| Formula | Symmetry | Case | Method | Remark | Result | lab value |
|---|---|---|---|---|---|---|
| tetragonal Ag4 Ca2 Ge3 Sc1 | No. 115 | - | MACE-MPA-0 (machine-learned potential) | - | lowest optical phonon at the zone centre (negative if imaginary) 45.47 cm⁻¹ | - |
| tetragonal ordered PbMo0.5W0.5O4 | No. 82 | same cell size and shape as Ba2MoWO8 | TPSS | doubtful | hole mass (harmonic mean over directions) 1.898 m_e | - |
| monoclinic F6 N1 Nb1 O2 | No. 12 | under an applied pressure of 0.5 GPa | DD-RSH-CAM | - | calculated smallest direct gap 10.14 eV | - |
| monoclinic ordered In0.375Ga0.5Al0.125As | No. 6 | (010) biaxial strain, ε = +1% | PBEsol | - | energy relative to the unstrained cell 1.864 meV/atom; mean in-plane stress, positive in tension 1.262 GPa | - |
| orthorhombic Al4 Ge1 O10 Zr1 | No. 38 | - | SevenNet-0 (machine-learned potential) | - | volume 10.8 Å³/atom | - |
| Ba3MgFe2O9 | P-3m1 | - | PET-OMat-S (machine-learned potential) | - | bulk modulus 99 GPa | - |
| KInS2 | Pna21 | - | revPBE0 | - | calculated band gap 3.92 eV | - |
| cubic Br6 Nb1 V1 | No. 225 | under an applied pressure of 1 GPa | vdW-DF | - | density of states within about 0.2 eV of the Fermi level 0.540 states/eV per atom; spin polarisation near the Fermi level -83.94 %; largest spin moment on one atom 2.615 μB | - |
| monoclinic C4H12Br4CuN2 | No. 15 | under an applied pressure of 12 GPa | r2SCAN+D4 | - | largest spin moment on one atom 0.466 μB | - |
| monoclinic Cr2 Mn1 O8 Zr1 | No. 8 | - | HSE06 | doubtful | mean electron effective mass 2.19 m_e | - |
| rhombohedral Bi2 Fe1 O6 Ti1 | No. 146 | - | optPBE-vdW | - | largest spin moment on one atom 3.520 μB | - |
| HfMn2AsP | I4mm | - | MACE-MPA-0 (machine-learned potential) | doubtful: it relaxed to a cell whose proportions differ from the given one's by over 8% | energy relative to the P4/mmm order 24.08 meV/atom | - |
| tetragonal Al2 Ir1 Ni2 Pt1 Ti2 | No. 115 | - | BLYP | doubtful: it includes the strain energy of another functional's geometry | formation energy -0.80 eV/atom | - |
| tetragonal Fe1 Ga1 Rh2 | No. 123 | - | PET-OMat-S (machine-learned potential) | - | lowest optical phonon at the zone centre (negative if imaginary) 126.2 cm⁻¹ | - |
| orthorhombic Pd1 V4 | No. 69 | - | r2SCAN | - | volume 13.6 Å³/atom | - |
| PtIr3Al4 | Im-3m | - | LDA | - | formation energy -0.91 eV/atom | - |
| C12H32N2S9 | C2 | - | rVV10 | - | calculated smallest direct gap 2.071 eV | - |
| tetragonal Ni1 Pd3 | No. 129 | - | PET-OMat-S (machine-learned potential) | - | formation energy 0.00 eV/atom | - |
| orthorhombic Co1 Ni1 Zr1 | No. 63 | - | r2SCAN | - | bulk modulus 182 GPa | - |
| SC16 GaAs | No. 205 | -1.5% [111] uniaxial strain | CAM-B3LYP | - | volume 21.0 Å³/atom | unstrained GaAs (F-43m): volume = 22.59 Å³/atom (diffraction) |
| Ca3Ga | P4/mmm | - | LDA | without LO-TO splitting | highest zone-center phonon frequency 177 cm-1 | - |
| TiSSe | - | sheet, +4% uniaxial strain in its plane, at right angles to a shortest lattice vector | SevenNet-l3i5 (machine-learned potential) | without LO-TO splitting | highest zone-center phonon frequency 343 cm-1 | - |
| orthorhombic Al1 Au1 Sr1 | No. 62 | - | rMS-RPBEl | doubtful: it includes the strain energy of another functional's geometry | formation energy -0.61 eV/atom | - |
| C14H18Ag2Cl4P2 | C2/m | - | r2SCAN | - | calculated smallest direct gap 0.280 eV | - |
| Cl2 Fe1 | - | nanosheet, same cell size and shape as CuCl2 | LDA | - | density of states within about 0.2 eV of the Fermi level 1.105 states/eV per atom; spin polarisation near the Fermi level -99.84 %; largest spin moment on one atom 3.445 μB | - |
| L21 Ni2VAl | - | - | r2SCAN | - | density of states within about 0.2 eV of the Fermi level 0.820 states/eV per atom; mean Fermi velocity 2.598 10⁵ m/s | - |
| tetragonal Cr3 N1 Ni1 | No. 115 | - | PBEsol | - | elastic constant C33 499.0 GPa; elastic constant C44 65.59 GPa; highest zone-centre vibration of the computed cell 779.7 cm⁻¹; Poisson's ratio (Hill average) 0.327; longitudinal speed of sound in a polycrystal 7.652 km/s; transverse speed of sound in a polycrystal 3.877 km/s | - |
| 8H-SiC | - | (11-20) biaxial strain, ε = -0.8% | r2SCAN | - | mean electron effective mass 0.37 m_e | unstrained SiC (phase not stated): electron mass = 0.6 m_e |
| trigonal Al2 Mg1 O6 Sn1 | No. 164 | - | MACE-MPA-0+D3(BJ) (machine-learned potential) | - | lowest optical phonon at the zone centre (negative if imaginary) 64.16 cm⁻¹ | - |
| trigonal ordered Hg0.75Zn0.25S0.5Te0.5 | No. 156 | (0001) biaxial strain, ε = +1.2% | vdW-DF2 | - | volume 33.3 Å³/atom | - |
| cubic Al1 Co4 U1 | No. 216 | - | rVV10 | - | volume 13.4 Å³/atom | - |
| ScCo5 | P6/mmm | - | AM05 | - | net magnetic moment 1.17 μB/atom | - |